Calculated properties

rhombohedral BFO in R3c, (0001)-plane biaxial strain: +0.5% by MACE-MPA-0 (machine-learned potential) -> volume 13.2 Å³/atom; vs observed: unstrained BiFeO3 (R3c): volume 12.36 Å³/atom (296 K, diffraction)
CuAu-type PtNi, AFM stacking of FM (110) layers by RPBE -> volume 13.7 Å³/atom
cadmium mercury zinc selenide Cd3HgZn2Se6 in Cm by Stillinger-Weber (force field) -> volume 26.0 Å³/atom
ordered Mg0.5Zn0.5O in P3m1 by PBEsol+U -> volume 11.5 Å³/atom
manganese ruthenium phosphide MnRuP2 in P21/m by PET-MAD-S 1.6 (machine-learned potential) -> volume 12.2 Å³/atom
Sc6InN7 in R-3m, +2.25% uniaxial strain along [11-20] by PET-OMat-S (machine-learned potential) -> volume 11.9 Å³/atom
L12 lanthanum tristannide by PET-MAD-S 1.6 (machine-learned potential) -> volume 27.2 Å³/atom; vs observed: volume 27.34 Å³/atom (diffraction)
CsCl-type GaNi, (110)-plane biaxial strain: -2% by vdW-DF2 -> volume 13.7 Å³/atom; vs observed: unstrained GaNi (Pm-3m): volume 12.02 Å³/atom (diffraction)